Computed values

- Na5GaO4 in Pmmn: DFT (r2SCAN) volume 14.0 Å³ per atom [experiment: Na5GaO4 (Pbca): volume = 13.79 Å³/atom (diffraction)]